With r²SCAN, we obtain for tetragonal ScPtCu2 (100) (P4/mmm, No. 123) (remark: perhaps lowered by a distortion) a surface energy of 1.4 J/m².
Calculations on trigonal Y2O2Se (P-3m1, No. 164) with HSE06 yield a computed least direct gap of 3.38 eV, a computed band gap with spin-orbit coupling of 2.99 eV, a density of 5.58 g/cm³ and an energy above competing phases of -79 meV/atom.
With r²SCAN, we obtain for monoclinic RbRuS2 (C2/c, No. 15) a volume of 27 Å³ per atom.
With r²SCAN, we obtain for Cs6Ge2O7 (P21/c) (remark: with most of the surface rearranged) an elongation of the equilibrium shape of 1.06, a flatness of the equilibrium shape of 1.73, a share of the equilibrium shape on its main form of face of 33 %, a mean surface energy of the equilibrium shape of 0.28 J/m² and a formation energy of a 5 nm particle of -1.771 eV per atom.
Calculations on tetragonal CdZnSi2As4 (I-4, No. 82) with HSE06 yield a computed least direct gap of 1.69 eV and a computed band gap with spin-orbit coupling of 1.62 eV.
Calculations on CdI2-type HfSe2 with optB88-vdW yield a volume of 25 Å³ per atom.
Calculations on HfZrN (P-3m1) with r²SCAN yield a magnetic moment of 0.0 μB per atom.
Calculations on Nd2CuSnO6 (P21/m) with r²SCAN yield a mass that the first step gives off as O2 of 1.4 %.
With r²SCAN, we obtain for tetragonal Ni6SnSi (113) (P4/mmm, No. 123) a surface energy of 1.9 J/m².
Calculations on Ga on Si's site in Ag2CdSiTeS3 (Cm) with the study of a defect (r2SCAN, against HSE06's band edges) yield a defect's formation energy in mid-gap, under the growth that favours it of 0.02 eV.
In experiments on KNbO3 (orthorhombic, Amm2), the bulk modulus is 143 GPa (300 K, isothermal, Murnaghan fit to 12 GPa, high-pressure X-ray diffraction). Calculations on rhombohedral perovskite KNbO3 with r2SCAN+rVV10 yield a bulk modulus of 136 GPa.
Calculations on rhombohedral Th2Zn2Te (R-3m, No. 166) with r²SCAN yield a bulk modulus of 79 GPa.
When ZnO (P63mc) is measured, the volume is 11.90 Å³/atom (293 K, diffraction). Calculations on ZnO with HSE06 yield a volume of 12 Å³ per atom.
Calculations on orthorhombic BaAg2SnTe4 (I222, No. 23) with HSE06 yield a computed band gap of 0.2 eV.
With r²SCAN, we obtain for orthorhombic Ru2Ir (021) (Cmcm, No. 63) a surface energy of 3.2 J/m².
With r²SCAN, we obtain for a dilute Li solute in Pt2Si (I4/mmm) a heat of solution of Li of -1.12 eV, a heat of solution of Li at saturation of 0.10 eV, a change of volume by one atom of Li of -3.1 Å³ and a binding energy of Li with a vacancy of -0.34 eV.